Calculated properties

compound & space group & system & functional & remark & result & measured \\
\hline
Ag2Cu & P4/nmm & - & r²SCAN+SOC & - & density of states within about 0.4 eV of the Fermi level 0.277 states/eV per atom & - \\
monoclinic LaMoO$_4$ & #15 & (010) face, 17.2 Å slab & r²SCAN & - & largest spin moment on one atom 1.109 μB & - \\
Hf5ZrAlAs2 & Amm2 & - & PET-OMat-S (machine-learned potential) & - & bulk modulus 126 GPa & - \\
rutile VO2 & P42/mnm & - & r²SCAN & - & lattice constant a 4.544 Å; lattice constant c 2.837 Å; density 4.702 g/cm³; mean distance to the nearest neighbour 1.913 Å; shortest distance between two atoms 1.913 Å & a = 4.517, c = 2.872 Å (diffraction), density 4.65 g/cm³ (tetragonal, theoretical density) \\
hexagonal LiBaP & #194 & - & r²SCAN & - & energy of formation -1.11 eV/atom & - \\
monoclinic Pd$_2$AuCu$_2$ & #12 & (001) face, 12.9 Å slab & r²SCAN+SOC & doubtful: it includes the strain energy of another functional's geometry & surface energy 1.71 J/m2 & - \\
tetragonal LaPdCuSn$_2$ & #129 & (100) face, 6.7 Å slab & rev-vdW-DF2 & - & work function 4.06 eV & - \\
monoclinic disodium cyanamide & #12 & (100) face, 14.2 Å slab & r²SCAN & - & ionization energy 4.25 eV & - \\
Pd3Ag2Al & C2/m & neutral Pd vacancy (13-fold site), 36-atom cell, from the pure elements & HSE & doubtful: it includes the strain energy of another functional's geometry & defect formation energy 1.59 eV & - \\
hexagonal AuCoS$_2$ & #194 & (11$\bar{2}$0) face, 6.6 Å slab & HSEsol & - & calculated band gap 0.98 eV & - \\
orthorhombic MgCd$_2$SSe$_2$ & #44 & (010) face, 12.6 Å slab & GGA-PBEsol & - & electron affinity 4.38 eV & - \\
trigonal Ta$_2$Mo$_2$CN & #164 & (11$\bar{2}$0) face, 9.3 Å slab & GGA-PBEsol & - & surface energy 3.07 J/m2 & - \\
triclinic Ag$_2$MnCl$_5$ & #1 & neutral antisite Mn on the Ag sublattice (4-fold site), 32-atom simulation cell & r²SCAN & - & calculated gap between filled and empty levels 0.184 eV & - \\
monoclinic La$_2$YCu$_3$O$_6$ & #12 & (110) face, 7.2 Å slab & HSE & - & calculated band gap 3.65 eV & - \\
monoclinic Ga$_7$AlP$_8$ & #6 & neutral Ga-site vacancy (site 1 of 5), 32-atom simulation cell & r²SCAN & - & mean outward shift of the defect site's first shell of neighbours -0.041 Å; largest shift of a host atom 0.062 Å & - \\
monoclinic Sr$_3$Ag$_2$Ga$_7$ & #12 & neutral antisite Ag on the Ga sublattice (site 1 of 3), 36-atom supercell, elemental reference states & PET-OMAD-S (machine-learned potential) & - & defect formation energy 0.29 eV & - \\